DFT results

GeB$_2$O$_5$ (Pna2$_1$) / r²SCAN / net magnetic moment μ: 0.00 μB per atom
Nb$_2$GeAs (P$\bar{6}$m2) / r²SCAN / net magnetic moment μ: 0.00 μB per atom
KHoTi$_2$O$_6$ (Pmn2$_1$) / r²SCAN (remark: 4f levels left out) / calculated energy band gap: 2.76 eV
TiGe$_2$O$_6$ (Cmmm) / r²SCAN / net magnetic moment μ: 0.00 μB per atom
In(NH$_3$)$_2$HF$_2$ (C2/m) / HSE06+D3 / net magnetic moment μ: 0.00 μB per atom
UV$_2$O$_6$ (P$\bar{3}$1m) / r²SCAN+U / mean atomic volume: 11.4 Å^3/atom
corundum-type Mg4Ta2O9 (P-3c1) / r²SCAN / mean atomic volume: 10.7 Å^3/atom; vs experiment: volume 10.82 Å³/atom (diffraction)
copper germanium sulphide (Cu$_2$GeS$_3$) (C222$_1$), ISPIN = 1 / HSE06 / calculated smallest valence-to-conduction band separation at the same k-point: 1.44 eV / mass density: 4.39 g cm⁻³; vs experiment: Cu2GeS3 (Cc): band gap 1.59 eV (exciton photoluminescence); Cu2GeS3 (tetragonal): density 4.45 g/cm³
NaAlSiO$_4$ (I$\bar{4}$) / GGA-PBEsol / static dielectric constant: 5.9; vs experiment: NaAlSiO4 (nepheline, P63): static permittivity 6.82 (natural mineral)
LiYRh$_3$Ir (R3m) / r²SCAN (remark: the magnetic order is undecided) / maximum local magnetic moment: 0.27 μ_B / saturation magnetization: 0.07 T / abs((N_↑ − N_↓)/(N_↑ + N_↓)) at E$_F$: 7 % / FM stabilisation energy against the most favourable competing order: 3 meV per magnetic atom
cadmium metagermanate ilmenite (R$\bar{3}$) / r²SCAN / minimum Grüneisen parameter of zone-center modes above 50 cm⁻¹: 0.84 / Gruneisen parameter of the highest-frequency Gamma-point phonon: 1.16 / slope of wavenumber versus pressure for the highest mode at the Brillouin zone centre: 4.74 cm⁻¹ per GPa / highest Γ-point phonon frequency without LO–TO splitting: 704 1/cm / pressure shift rate dν/dP of the highest-wavenumber Raman band: 4.74 cm⁻¹ per GPa / bulk modulus from hydrostatic compression: 173 GPa
yttrium metaborate (YB$_3$O$_6$) (C2) / r²SCAN / high-frequency relative permittivity: 2.68 / min ω$_{opt}$(Γ): 130 1/cm / highest phonon frequency at Γ with the non-analytical term correction: 1564 1/cm
CaZn$_2$N$_2$ (P$\bar{3}$m1) / r²SCAN / ΔE$_f$: -0.55 eV per atom
K$_2$Hf(BO$_3$)$_2$ (P$\bar{3}$m1) / HSE06, on the structure from r²SCAN, of the electrons alone, at long wavelengths / optical birefringence from the HSE06 hybrid functional: 0.164 / refractive index n (HSE06): 1.639
BaTlSn$_4$ (P6/mmm) / phonons alone in PBEsol, at 300 K / electron MFP at room temperature: 5.7 nm
Ca2HgAs2 (Cmc21) / r²SCAN+rVV10 / ΔE$_f$: -1.03 eV per atom
Lu$_4$RuTe$_2$ (I4/mcm) / r²SCAN+rVV10 / net magnetic moment μ: 0.00 μB per atom
FeSi-type PtAl / GGA-PBEsol / product λ⟨ω²⟩ of EPC constant and mean square phonon frequency: 80 meV² / ω$_{log}$: 15.2 meV
RaThTe4 (P21) / r²SCAN+rVV10 / mass density: 7.69 g cm⁻³ / energy above the lowest-energy combination of other phases: 6 meV per atom / cohesive energy: 4.44 eV per atom
LiMgRhAs (F$\bar{4}$3m) / GGA-PBEsol / mass density: 6.10 g cm⁻³ / DOS at E$_F$: 0.46 per eV per atom
T2-MgAl2C2 (P-3m1) / r²SCAN+rVV10 / ΔE$_f$: -0.20 eV per atom
Mg4PdAg2Bi (P4/mmm) / r²SCAN / net magnetic moment μ: 0.00 μB per atom
Dy$_2$MgO$_2$Cl$_4$ (P$\bar{4}$m2) / r²SCAN+rVV10 (remark: 4f moments left out) / net magnetic moment μ: 0.00 μB per atom
Nb2SbO7F (Cmmm) / HSE06 / calculated smallest valence-to-conduction band separation at the same k-point: 3.85 eV